[r2SCAN] tetragonal AsIr4Mn5Na [P4/nmm, #129] (remark: the magnetic order is undecided): highest magnetic moment on any atom = 3.95 μB, magnetic polarization J = 0.05 T, Fermi-level spin polarization magnitude = 31 %, energy of the lowest non-ferromagnetic order relative to the ferromagnetic state = -291 meV per magnetic atom
[r²SCAN+U] HgNiPt3O8 [R-3m]: highest magnetic moment on any atom = 1.68 μB, magnetic polarization J = 0.00 T, energy of the lowest non-ferromagnetic order relative to the ferromagnetic state = -16 meV per magnetic atom
[r2SCAN] triclinic Al23GdGeO48Si5 [P1, #1] (remark: the magnetic order is undecided): highest magnetic moment on any atom = 6.81 μB, magnetic polarization J = 0.11 T, energy of the lowest non-ferromagnetic order relative to the ferromagnetic state = 0.0 meV per magnetic atom
[HSE06] La3VO6 [Cmc21] (remark: the magnetic order is undecided): highest magnetic moment on any atom = 1.44 μB, magnetic polarization J = 0.15 T, energy of the lowest non-ferromagnetic order relative to the ferromagnetic state = 0.0 meV per magnetic atom
[r²SCAN+U] orthorhombic Al2Be2GeNiO8 [Pmc2_1, #26]: highest magnetic moment on any atom = 1.70 μB, magnetic polarization J = 0.00 T, energy of the lowest non-ferromagnetic order relative to the ferromagnetic state = -2 meV per magnetic atom
[r2SCAN] cubic SnTi3 [Fm-3m, #225]: highest magnetic moment on any atom = 1.30 μB, magnetic polarization J = 0.31 T, Fermi-level spin polarization magnitude = 35 %, energy of the lowest non-ferromagnetic order relative to the ferromagnetic state = 110 meV per magnetic atom
[r2SCAN] TiTcO4 [P-421m]: highest magnetic moment on any atom = 1.58 μB, magnetic polarization J = 0.00 T, energy of the lowest non-ferromagnetic order relative to the ferromagnetic state = -106 meV per magnetic atom
[r²SCAN+U] hexagonal Fe11KO17 [P6_3/mmc, #194]: highest magnetic moment on any atom = 3.97 μB, magnetic polarization J = 0.00 T, energy of the lowest non-ferromagnetic order relative to the ferromagnetic state = -250 meV per magnetic atom
[r2SCAN] Co3Ga2 [P4/mmm] (remark: the magnetic order is undecided): highest magnetic moment on any atom = 2.19 μB, magnetic polarization J = 0.49 T, Fermi-level spin polarization magnitude = 33 %, energy of the lowest non-ferromagnetic order relative to the ferromagnetic state = 72 meV per magnetic atom
[r2SCAN] orthorhombic CuFeS2 [Pmc2_1, #26]: highest magnetic moment on any atom = 3.36 μB, magnetic polarization J = 0.00 T, energy of the lowest non-ferromagnetic order relative to the ferromagnetic state = -415 meV per magnetic atom; vs measured: CuFeS2 (chalcopyrite, tetragonal, I-42d): ordered moment = 3.85 μB (for Fe, powder neutron diffraction)
[r²SCAN+rVV10] GdBi7MnGe7Te20 [Cm] (remark: the magnetic order is undecided): highest magnetic moment on any atom = 7.08 μB
[r²SCAN+U] Mo5O12 [Ia-3d]: highest magnetic moment on any atom = 1.68 μB, magnetic polarization J = 0.00 T, energy of the lowest non-ferromagnetic order relative to the ferromagnetic state = -11 meV per magnetic atom
[r2SCAN] La3Fe4Si2B2I [I-4m2] (remark: the magnetic order is undecided): highest magnetic moment on any atom = 1.83 μB, magnetic polarization J = 0.36 T, Fermi-level spin polarization magnitude = 45 %, energy of the lowest non-ferromagnetic order relative to the ferromagnetic state = 0.0 meV per magnetic atom
[r2SCAN] hexagonal GeMn3Ti2 [P6_3/mmc, #194] (remark: the magnetic order is undecided): highest magnetic moment on any atom = 2.62 μB, magnetic polarization J = 0.14 T, Fermi-level spin polarization magnitude = 29 %
[r2SCAN] tetragonal CoNi5 [P4/mmm, #123]: highest magnetic moment on any atom = 2.00 μB, magnetic polarization J = 1.01 T, Fermi-level spin polarization magnitude = 73 %, energy of the lowest non-ferromagnetic order relative to the ferromagnetic state = 25 meV per magnetic atom
[r2SCAN] LaSi [Cmcm] (remark: the magnetic order is undecided): highest magnetic moment on any atom = 0.07 μB, magnetic polarization J = 0.03 T, Fermi-level spin polarization magnitude = 19 %
[r2SCAN] orthorhombic Fe7Pd6 [Pbam, #55]: highest magnetic moment on any atom = 3.08 μB, magnetic polarization J = 1.48 T, Fermi-level spin polarization magnitude = 48 %, energy of the lowest non-ferromagnetic order relative to the ferromagnetic state = 68 meV per magnetic atom
[r2SCAN] HfCoSi [Pnma]: highest magnetic moment on any atom = 0.80 μB, magnetic polarization J = 0.22 T, Fermi-level spin polarization magnitude = 16 %, energy of the lowest non-ferromagnetic order relative to the ferromagnetic state = 17 meV per magnetic atom
[r2SCAN] monoclinic AlF32Ga6In8Mo [C2/m, #12] (remark: the magnetic order is undecided): highest magnetic moment on any atom = 1.67 μB, magnetic polarization J = 0.05 T, energy of the lowest non-ferromagnetic order relative to the ferromagnetic state = 0.0 meV per magnetic atom
[r2SCAN] monoclinic CrHfLa4O12Ru2 [P2_1/c, #14] (remark: the magnetic order is undecided): highest magnetic moment on any atom = 2.32 μB, magnetic polarization J = 0.00 T
[r2SCAN] monoclinic CoNi3Pt2 [C2/m, #12]: highest magnetic moment on any atom = 2.07 μB, magnetic polarization J = 0.78 T, Fermi-level spin polarization magnitude = 63 %, energy of the lowest non-ferromagnetic order relative to the ferromagnetic state = 30 meV per magnetic atom
[r2SCAN] tetragonal CoIr2Ta [P4/mmm, #123]: highest magnetic moment on any atom = 1.44 μB, magnetic polarization J = 0.00 T, Fermi-level spin polarization magnitude = 0.00 %, energy of the lowest non-ferromagnetic order relative to the ferromagnetic state = -61 meV per magnetic atom
[r2SCAN] tetragonal Ta2TiTl [P4/nmm, #129]: highest magnetic moment on any atom = 0.79 μB, magnetic polarization J = 0.00 T, Fermi-level spin polarization magnitude = 0.00 %, energy of the lowest non-ferromagnetic order relative to the ferromagnetic state = -18.6 meV per magnetic atom
[r²SCAN+U] Mg13Ni4TcO18 [P4/nmm] (remark: the magnetic order is undecided): highest magnetic moment on any atom = 1.68 μB, magnetic polarization J = 0.00 T, energy of the lowest non-ferromagnetic order relative to the ferromagnetic state = -35 meV per magnetic atom
[r2SCAN] cubic Ba3LaO12Ru2Ta2 [Pn-3m, #224]: highest magnetic moment on any atom = 0.33 μB, magnetic polarization J = 0.04 T, Fermi-level spin polarization magnitude = 100 %, energy of the lowest non-ferromagnetic order relative to the ferromagnetic state = 5 meV per magnetic atom
[r²SCAN+U] monoclinic GeH6NiO6 [P2_1, #4] (remark: the magnetic order is undecided): highest magnetic moment on any atom = 1.73 μB, magnetic polarization J = 0.00 T, energy of the lowest non-ferromagnetic order relative to the ferromagnetic state = 0.0 meV per magnetic atom
[r2SCAN] monoclinic CoNi3Pd2 [C2/m, #12]: highest magnetic moment on any atom = 2.12 μB, magnetic polarization J = 0.79 T, Fermi-level spin polarization magnitude = 70 %, energy of the lowest non-ferromagnetic order relative to the ferromagnetic state = 36 meV per magnetic atom
[r²SCANh] triclinic AgBa4Mo5O20 [P-1, #2] (remark: the magnetic order is undecided): highest magnetic moment on any atom = 0.50 μB, magnetic polarization J = 0.00 T, energy of the lowest non-ferromagnetic order relative to the ferromagnetic state = 0.0 meV per magnetic atom
[r²SCAN0] tetragonal Ca15CuO16 [I-4m2, #119] (remark: the magnetic order is undecided): highest magnetic moment on any atom = 0.76 μB, magnetic polarization J = 0.03 T, energy of the lowest non-ferromagnetic order relative to the ferromagnetic state = 0.0 meV per magnetic atom
[r2SCAN] monoclinic Ba2CoKN3 [P2_1/m, #11]: highest magnetic moment on any atom = 1.38 μB, magnetic polarization J = 0.00 T, Fermi-level spin polarization magnitude = 0.00 %, energy of the lowest non-ferromagnetic order relative to the ferromagnetic state = -47.2 meV per magnetic atom
[r2SCAN] Mo20FeSi42 [Immm] (remark: the magnetic order is undecided): highest magnetic moment on any atom = 1.70 μB, magnetic polarization J = 0.02 T, Fermi-level spin polarization magnitude = 9 %, energy of the lowest non-ferromagnetic order relative to the ferromagnetic state = 2 meV per magnetic atom
[r2SCAN] MgCr3N4 [P21/m]: highest magnetic moment on any atom = 2.31 μB, magnetic polarization J = 0.00 T, Fermi-level spin polarization magnitude = 0.00 %, energy of the lowest non-ferromagnetic order relative to the ferromagnetic state = -125 meV per magnetic atom